Calculated properties

At the HSE12s level, the (110) face of tetragonal Al$_3$PdCo$_2$ [P4/mmm] (thickness t = 4.0 Å) shows a computed bandgap energy of 0.00 eV.
At the r2SCAN level, the (100) surface of TiTa [Cmmm] (9.3 Å film) shows a computed bandgap energy of 0.00 eV.
According to HSE06, the (10-10) surface of Mn2Ga2Ge [P-3m1] (10.6 Å film) has a computed bandgap energy of 0.00 eV.
According to HSE06, a sheet of CoC4N2H4Cl2 [Cmmm] (1 layer) has a computed bandgap energy of 2.69 eV.
According to LDA, the (110) face of tetragonal ZnRh$_3$Nb$_2$ [P4/mmm] (thickness t = 4.1 Å) has a computed bandgap energy of 0.00 eV.
At the HSE06 level, triclinic VBiSrO$_5$ [P-1] shows a computed bandgap energy of 4.14 eV.
According to r2SCAN+D3(BJ), Sc2Sb2SeS5 [Pm] has a computed bandgap energy of 0.93 eV.
At the HSE06 level, tetragonal PtRh [P4/nmm] shows a computed bandgap energy of 0.00 eV.
At the HISS level, the (100) face of orthorhombic BaS$_3$ [Aea2] (thickness t = 6.8 Å) shows a computed bandgap energy of 2.75 eV. In the lab, BaS3 (P-421m) shows a band gap of 2.6 eV (film, 295 K, optical transmission).
At the HSE06 level, the (10-10) face of hexagonal Zr$_8$Sc [P6/mmm] (thickness t = 7.4 Å) shows a computed bandgap energy of 0.00 eV.
At the optB88-vdW level, the (11-20) surface of Al4PAsSb2 [P3m1] (10.3 Å film) shows a computed bandgap energy of 1.18 eV.
At the HISS level, the (100) surface of HfNb4N5 [I4/m] (14.1 Å film) shows a computed bandgap energy of 0.00 eV.
At the HSE06 level, monoclinic TiRbSe$_2$ [C2/c] shows a computed bandgap energy of 1.88 eV.
At the PBEsol level, the (100) face of orthorhombic Al$_4$GaP$_4$As [Imm2] (thickness t = 7.8 Å) shows a computed bandgap energy of 1.25 eV.
According to PBEsol, CoMoP2 [P63/mmc] has a computed bandgap energy of 0.00 eV.
According to HSE06, the (010) face of orthorhombic HfInAgS$_3$ [Cmcm] (thickness t = 22.5 Å) has a computed bandgap energy of 0.81 eV.